We ran PBEsol on La2V2O7 in No. 227 and found that its largest spin moment on one atom is 1.010 μB.
When VWO5 in Pmn21 (+1.2% biaxial strain in the (001) plane) is calculated with r2SCAN, the largest spin moment on one atom is 0.943 μB, the energy relative to the unstrained cell is 2.497 meV/atom and the mean in-plane stress, positive in tension is 2.846 GPa.
When Ag5CoF8 in R-3m is calculated with r2SCAN, the largest spin moment on one atom is 3.010 μB.
Experiment gives unstrained MnGeO3 (R-3) an ordered moment of 4.6 μB (for Mn, 4.2 K, time-of-flight neutron powder diffraction). We ran PBEsol on manganese metagermanate ilmenite (ε = -3.6% along [0001], all other strain components zero) (remark: doubtful: differences from other cells or methods may come from unequal k-meshes, smearings or other settings) and found that its largest spin moment on one atom is 3.915 μB.
As measured, unstrained Mn2V2O7 (alpha, triclinic, P-1) has an ordered moment of 5.19 μB (single crystal, for Mn, 4 K, single-crystal neutron diffraction refinement). We ran PBE on thortveitite-type manganese pyrovanadate (+1% (100) biaxial strain) and found that its largest spin moment on one atom is 4.239 μB, its energy relative to the unstrained cell is 1.145 meV/atom and its mean in-plane stress, positive in tension is 1.579 GPa.
We ran PBE+U on Bi2FeAlO6 in P4/mmm (remark: doubtful) and found that its largest spin moment on one atom is 4.149 μB.
When Ba3YFeO6 in No. 167 is calculated with r2SCAN, the largest spin moment on one atom is 4.060 μB.
When Pb2TiTaO6 in No. 123 (ε_[100] = -0.5%, uniaxial) is calculated with LDA (remark: doubtful), the largest spin moment on one atom is 0.001 μB.
We ran PBE on LiNiGa4 in I4/mcm and found that its largest spin moment on one atom is 0.000 μB.
In experiments on unstrained FeCO3 (calcite type, R-3c), the ordered moment is 5 μB (for Fe, neutron diffraction). We ran r2SCAN on siderite (FeCO3) in R-3c (+3% uniaxial strain along [1-100]) and found that its largest spin moment on one atom is 3.674 μB, its energy relative to the unstrained cell is -40.17 meV/atom and its uniaxial stress, positive in tension is 3.485 GPa.
We ran PBE on Nb10FeBi4Sb in No. 97 and found that its largest spin moment on one atom is 2.140 μB.
We ran AM05 on Ca2LaRuO6 in No. 148 and found that its largest spin moment on one atom is 1.872 μB.
Experiment gives unstrained KFeSe2 (C2/c) an ordered moment of 3 μB (powder, for Fe, neutron diffraction). We ran r2SCAN+rVV10 on KFeSe2 in No. 15 (+2% (001) biaxial strain) and found that its largest spin moment on one atom is 3.344 μB.
We ran PBE+U on K2MgCoF6 in No. 123 and found that its largest spin moment on one atom is 2.760 μB.
We ran vdW-DF-cx on AuInMn3O8 in No. 8 and found that its largest spin moment on one atom is 2.761 μB.
We ran PBE on Fe2GaO4 in No. 74 (-2.4% (001) biaxial strain) and found that its largest spin moment on one atom is 3.281 μB, its energy relative to the unstrained cell is 7.237 meV/atom and its mean in-plane stress, positive in tension is -4.696 GPa.
When Rb2CrTlF6 in No. 225 is calculated with PBEsol, the largest spin moment on one atom is 2.704 μB.
When Ag2MnV3O10 in No. 6 is calculated with PBE+U, the largest spin moment on one atom is 3.750 μB.
As measured, MnTiO3 (R3c) at ambient pressure has an ordered moment of 3.9 μB (for Mn, at 2 K, by neutron diffraction). When MnTiO3 (manganese titanate) in No. 161 (under 4 GPa pressure) is calculated with BLYP, the largest spin moment on one atom is 4.232 μB.
We ran HSEsol on double perovskite Ba2CaOsO6 (under 12 GPa pressure) and found that its largest spin moment on one atom is 1.447 μB.
When Y2CrNi5 in R3m is calculated with PBE, the largest spin moment on one atom is 2.760 μB.
When VHfZrNbO8 in No. 82 (under 3 GPa pressure) is calculated with r2SCAN, the largest spin moment on one atom is 1.488 μB.
When Ni2Ga4O9 in No. 55 is calculated with PBE+U, the largest spin moment on one atom is 1.650 μB.
We ran PBEsol on triclinic nickel metavanadate (ε_[001] = +1%, uniaxial) and found that its largest spin moment on one atom is 1.380 μB, its energy relative to the unstrained cell is 0.495 meV/atom and its uniaxial stress, positive in tension is 1.476 GPa.
We ran PBE on LaCo8Si5 in No. 140 and found that its largest spin moment on one atom is 0.560 μB.
We ran r2SCAN on Cs2Bi2Ni2O7 in No. 164 and found that its largest spin moment on one atom is 1.850 μB.
We ran PBEsol on pyrochlore Y2Mn2O7 (+1.5% (001) biaxial strain) and found that its largest spin moment on one atom is 2.791 μB, its energy relative to the unstrained cell is 5.414 meV/atom and its mean in-plane stress, positive in tension is 5.535 GPa.
Experimentally, Li2MnO3 (C2/m) has an ordered moment of 2.29 μB (for Mn, roughly, at 10 K, by neutron diffraction, on a single crystal). We ran LDA on layered Li2MnO3 in No. 12 (ε_[010] = +1.6%, uniaxial) and found that its largest spin moment on one atom is 2.523 μB, its energy relative to the unstrained cell is 1.470 meV/atom and its uniaxial stress, positive in tension is 4.177 GPa.
We ran PBE+U on Ag4VAl3O8 in R-3m and found that its largest spin moment on one atom is 1.880 μB.
Measurements on unstrained NiWO4 (P2/c) find an ordered moment of 2.25 μB (single crystal, for Ni, single-crystal neutron diffraction). When monoclinic nickel tungstate (-3% (100) biaxial strain) is calculated with PBEsol, the largest spin moment on one atom is 1.494 μB, the energy relative to the unstrained cell is 17.32 meV/atom and the mean in-plane stress, positive in tension is -8.671 GPa.
When CuNiAlF6 in No. 150 is calculated with PBE+U, the largest spin moment on one atom is 1.830 μB.
We ran r2SCAN on RbVO3 in Pbcm and found that its largest spin moment on one atom is 0.000 μB.